DFT results

When WMn2B4 [Immm] is calculated with r2SCAN meta-GGA, the theoretical density is 9.37 g/cm³, the cohesive energy per atom is 5.99 eV atom⁻¹ and the D(EF) is 0.30 per eV per atom. When TeSeO [P21/c] is calculated with r2SCAN+rVV10, the theoretical density is 5.65 g/cm³, the energy relative to competing phases is 138 meV per atom and the cohesive energy per atom is 3.11 eV atom⁻¹. When BeZnSnAs2Po [P3m1] is calculated with r2SCAN+rVV10, the bulk modulus is 58 GPa. When LuFeBC [Pmc21] is calculated with r2SCAN meta-GGA, the abs(P(EF)) is 25 % and the lowest energy among non-FM spin configurations, referenced to FM is 33 meV per magnetic atom. We ran r2SCAN meta-GGA on Zr3Co3GaSi2 [P-62m] and found that its formation enthalpy is -0.69 eV atom⁻¹. We ran r2SCAN meta-GGA on Ba2MgC6O6N6 [R-3] and found that its bulk modulus is 72 GPa. We ran GGA-PBEsol on TiTaB2N(10-11) [P3m1] and found that its surface energy γ is 3.12 J/m^2. We ran r2SCAN+rVV10 on Ni(SCN)2 [C2/m] and found that its calculated band-gap energy is 1.36 eV. Experiment gives it a band gap of 2.5 eV (powder, diffuse reflectance).